Tl2HgSnTe4 (I-42m): calculated and measured properties

Lattice constant a
- calculated, hybrid DFT (HSE06): 8.624 Å
- calculated, DFT (r2SCAN): 8.626 Å
- measured: 8.397 Å (175 K, diffraction)

Lattice constant c
- calculated, hybrid DFT (HSE06): 7.286 Å
- calculated, DFT (r2SCAN): 7.299 Å
- measured: 7.157 Å (tetragonal)

Volume
- calculated, DFT (r2SCAN): 33.91 Å³/atom
- calculated, r2SCAN0: 33.4 Å³/atom
- calculated, PET-OMAD-S (machine-learned potential): 31.09 Å³/atom
- calculated, r2SCANh: 33.87 Å³/atom
- calculated, r2SCAN+rVV10: 32.55 Å³/atom
- calculated, vdW-DF3-opt1: 31.71 Å³/atom
- calculated, DFT (PBE): 34.5 Å³/atom
- calculated, DFT (PBEsol): 31.11 Å³/atom
- calculated, MACE-MPA-0 (machine-learned potential): 35.06 Å³/atom
- calculated, hybrid DFT (HSE06): 33.89 Å³/atom
- calculated, HSEsol: 31.75 Å³/atom
- calculated, DFT (LDA): 29.64 Å³/atom
- measured: 31.54 Å³/atom (175 K, diffraction)